Calculated properties

Compound & Space group & System & Functional & Remark & Result & experiment \\
\hline
La$_3$RhPt$_2$In$_3$ & P-62m & (10-10) surface, 6.6 Å film & PBEsol & - & work function 2.81 eV & - \\
Ba$_2$Ag & - & slab cut parallel to the (100) plane, about 12 Å thick, with Cu for the outermost Ag & AM05 & - & DOS within ~0.2 eV of E$_F$ 0.915 states/eV per atom & - \\
digallium pentatelluride (Ga$_2$Te$_5$) & Cmc2$_1$ & - & LDA & - & computed electronic band gap 0.74 eV & Ga2Te5 (I4/m): smallest direct gap = 1.36 eV (film, optical absorption corrected for scattering) \\
Rb$_2$PdH$_2$ & I4/mmm & - & LDA & doubtful: it includes the strain energy of another functional's geometry & formation energy per atom -0.28 eV atom⁻¹ & - \\
PdSnTe$_4$ & P2$_1$/c & - & PBEsol & - & volume 28.4 Å^3/atom & - \\
MgScNi$_4$ & F-43m & Co$_\text{Ni}$, 1 in 16 & r2SCAN+rVV10 & doubtful: it includes the strain energy of another functional's geometry & energy of substitution 0.47 eV & - \\
Ba$_4$Ru$_4$AsP$_3$F$_4$ & I4mm & - & PET-MAD-S 1.6 (machine-learned potential) & - & bulk modulus 71 GPa & - \\
Sr3PdSn3Bi2 & P31m & neutral Sn-on-Bi antisite, 27-atom cell, from the pure elements & rSCAN & doubtful: it includes the strain energy of another functional's geometry & defect formation energy 0.30 eV & - \\
Cd$_4$HgS$_2$Se$_3$ & Cm & - & PBEsol & - & cell length c 17.49 Å; crystallographic density D$_x$ 5.856 g/cm^3; avg. NN distance r$_{NN}$ 2.574 Å; mean S–neighbor distance (4 nearest neighbors) 2.553 Å & - \\
TiRh$_5$Zn$_2$ & I4/mmm & - & MACE-MPA-0 (machine-learned potential) & - & Voigt–Reuss–Hill shear modulus 78.45 GPa; Hill-averaged Young's modulus 206.3 GPa; elastic stiffness c11 272.8 GPa; elastic stiffness c12 130.5 GPa; elastic stiffness c13 160.7 GPa; elastic stiffness c33 224.8 GPa & - \\
Ga$_8$P$_4$AsNSb$_2$ & Cm & - & r²SCAN & - & mean As–neighbor distance (4 nearest neighbors) 2.486 Å; mean N–neighbor distance (4 nearest neighbors) 2.114 Å & - \\
NiCu$_7$ & P2/m & V$_\text{Cu}^{0}$ (site 4 of 5), 32-atom cell & HSE06 & - & DOS within ~0.4 eV of E$_F$ 0.281 states/eV per atom & - \\
Mg$_2$AuAg & Fm-3m & (110) surface, 11.5 Å film & SevenNet-l3i5 (machine-learned potential) & - & surface formation energy 0.66 J m⁻² & - \\
TaNb$_3$Pt$_4$Si$_4$ & Pm & - & r²SCAN & - & formation energy per atom -0.84 eV atom⁻¹ & - \\
Rb$_4$PbBr$_6$ & R-3c & V$_\text{Br}^{0}$, 44-atom cell, from the pure elements & SevenNet-0+D3(BJ) (machine-learned potential) & - & defect formation energy 2.16 eV & - \\
MnAu$_5$Cu$_6$ & Immm & (001) surface, 17.8 Å film & PBEsol & - & work function 4.87 eV & - \\